Within SCAN+rVV10, MoZn6 (Fm-3m) is found to have a volume of 15.5 Å³ per atom.
Within r2SCAN, In1 Mg1 Ni1 Pt1 (F-43m) is found to have a volume of 15.6 Å³ per atom.
MgTiAg4 (Cmmm) was studied in r2SCAN+SOC, where its volume equals 17.1 Å³ per atom.
Al4 Ni3 Ru2 W1 (P4mm) (+1% uniaxial strain along [110]) was studied in PBEsol, where its volume equals 12.7 Å³ per atom.
Within PBEsol, Ti5Co4Al (P4/mmm) (-2% biaxial strain in the (110) plane) is found to have a volume of 13.1 Å³ per atom.
YGe2 (I4/mmm) was studied in MS2, where its volume equals 20.5 Å³ per atom.
Within PBEsol, Al1 Ga1 O3 (R3m) is found to have a volume of 9.6 Å³ per atom.
BC8 silicon (-1.5% uniaxial strain along [110]) was studied in PET-OMAD-S (machine-learned potential), where its volume equals 17.8 Å³ per atom. Measurements on unstrained Si (Ia-3) find a volume of 18.26 Å³/atom (diffraction).
Na2HfF6 (sodium hexafluorohafnate) (P-31m) was studied in r2SCAN, where its volume equals 13.8 Å³ per atom.
Within PBEsol, Nb2 Ta3 W3 (Immm) is found to have a volume of 16.7 Å³ per atom.
Within PBEsol, P3 W2 (C2/m) is found to have a volume of 15.1 Å³ per atom.
Fe1 Mg5 Ni2 O8 (P4/mmm) was studied in r2SCAN+rVV10 (remark: not the ground state), where its volume equals 9.3 Å³ per atom.